1. Hf2CSn MAX phase, neutral antisite Sn on the Hf sublattice (SnHf), 32-atom cell: SCAN DOS within ~0.4 eV of E_F 0.310 states/eV per atom
2. (100)-oriented monoclinic Ge2 Si4 W3 surface (#12), 4.0 Å film: GGA-PBE DOS within ~0.2 eV of E_F 1.066 states/eV per atom
3. monoclinic In1 N3 Sc2 (#12): PET-MAD-S 1.6 (machine-learned potential) formation energy from the elements -1.45 eV/atom
4. trigonal ordered CdSe0.5Te0.5 (#156): HSE06@PBE calculated direct band gap 0.966 eV
5. NaNbO3 (R3c), (11-20) surface, 11.0 Å film: r²SCAN CBM depth below vacuum 3.74 eV
6. Li1 S4 Ta2, neutral Ta vacancy (VTa) in a sheet, 28-atom cell, from the pure elements: RPBE (remark: doubtful: it includes the strain energy of another functional's geometry) defect formation energy 4.34 eV
7. LiNbO3-type ZnGeO3 (R3c), (11-20) surface, 7.5 Å film: GGA-PBEsol mean NN distance 1.840 Å, distance between the top and bottom atomic planes of the slab 7.159 Å, shortest nearest-neighbor distance 1.728 Å
8. (100)-oriented orthorhombic ordered Si0.5Ge0.5 surface (#53), 4.0 Å film, hydrogen-capped: PET-OMAD-S (machine-learned potential) surface energy referenced to the bulk and molecular H2 0.220 J/m²
9. orthorhombic Ca1 Ge1 (#63): GGA-PBE (remark: doubtful) Fermi-surface average of v_F 3.814 10⁵ m/s
10. Tl2Ga2SeTeS2 (Pma2): HSE06 (remark: doubtful: it includes the strain energy of another functional's geometry) formation energy referenced to the Pma2 phases of Tl2Ga2SeTe3 and Tl2Ga2SeS3 13.07 meV atom⁻¹
11. triclinic Nb1 O5 Ta1 (#1): HSE06@PBE calculated largest energy gap near the Fermi level 4.058 eV, calculated energy of the lowest unoccupied state relative to the highest occupied state 4.058 eV
12. (010)-oriented orthorhombic Au1 La1 surface (#63), 5.7 Å film: revPBE specific surface energy 0.83 J/m²
13. rhombohedral ordered Sn1.5Ge1.5N4 (#146), neutral antisite Ge on the Sn sublattice (GeSn), 28-atom cell: mBJ calculated largest energy gap near the Fermi level 1.492 eV, calculated energy of the lowest unoccupied state relative to the highest occupied state 1.492 eV
14. (11-20)-oriented rhombohedral Al2 C1 S1 surface (#160), 3.4 Å film: GGA-PBEsol mean NN distance 2.003 Å, distance between the top and bottom atomic planes of the slab 2.280 Å, shortest nearest-neighbor distance 1.910 Å
15. In3GaAs4 (Pm): GGA-PBEsol D_calc 5.535 g/cc, mean NN distance 2.553 Å, unit-cell parameter a 10.07 Å, lattice parameter b 4.214 Å, unit-cell edge length c 10.10 Å, lattice angle β of the conventional cell 93.03 degrees
16. rhombohedral ordered Ga0.2Al0.8Sb (#160): PET-MAD-S 1.6+D3(BJ) (machine-learned potential) Voigt–Reuss–Hill shear modulus 26.68 GPa, VRH Young's modulus 68.39 GPa, C11 93.48 GPa, C12 34.56 GPa, C13 28.55 GPa, C33 99.96 GPa
17. MoTe2 (P21/m), sheet, 1 layer: r2SCAN+rVV10 DOS within ~0.2 eV of E_F 0.228 states/eV per atom
18. alpha-silicon nitride (#159), neutral Si vacancy (VSi) (site 2 of 2), 28-atom cell, Si-rich: GGA-PBE defect formation energy 11.33 eV
19. monoclinic Hf3 S1 Se3 Te2 (#8): PBE+D3(BJ) formation energy from the elements -1.21 eV/atom
20. orthorhombic C1 Ge1 Si2 (#25): rev-vdW-DF2 DOS within ~0.4 eV of E_F 0.178 states/eV per atom
21. Ta2W2S5Se3 (Cm), neutral S-on-Se antisite (site 1 of 3), 24-atom cell: PBE+D3(BJ) DOS within ~0.4 eV of E_F 0.431 states/eV per atom
22. rhombohedral Al1 In1 S3 (#161), neutral native Al interstitial (Al_i), 30-atom cell, from the pure elements: PET-OMAD-S+D3(BJ) (machine-learned potential) defect formation energy 1.03 eV
23. thortveitite-type zinc pyrovanadate: r²SCAN V/N 12.1 Å3/atom; vs expt.: volume = 12.71 Å³/atom (diffraction)
24. monoclinic Ge1 N4 Si2 (#6), neutral N vacancy (VN) (site 2 of 8), 28-atom cell, from the pure elements: GGA-PBEsol defect formation energy 3.70 eV
25. NiIn4 (Ccce), (110) surface, 8.2 Å film: PET-OMat-S (machine-learned potential) specific surface energy 0.53 J/m²
26. trigonal Pt1 Se4 Ti1 (#164), Ta on the Ti site (TaTi), 1 in 4: PBE+D3(BJ) DOS within ~0.4 eV of E_F 0.348 states/eV per atom
27. monoclinic ordered Hf0.75Zr0.25S2 (#10), two-dimensional crystal, 2 layers: PBE+D3(BJ) calculated direct band gap 1.074 eV
28. (11-20)-oriented trigonal ordered Ga0.5Al0.5P surface (#156), 9.7 Å film: revPBE+D3(BJ) (remark: doubtful: it includes the strain energy of another functional's geometry) specific surface energy 1.11 J/m²
29. Al1 Ta1, (110) surface slab, about 12 Å thick ({100} on the underlying cubic axes), with Co for the outermost Al: GGA-PBE electron work function 4.09 eV
30. (010)-oriented orthorhombic Al3 As4 In2 P1 surface (#44), 6.2 Å film: GGA-PBEsol ionization potential 5.08 eV
31. monoclinic ordered MoS1.5Se0.5 (#6), two-dimensional crystal, 2 layers: PBE+D3(BJ) (remark: doubtful) CBM depth below vacuum 4.17 eV
32. rhombohedral Bi1 S3 Sb1 (#160), two-dimensional crystal, 2 layers: LDA (remark: doubtful) ionization potential 6.06 eV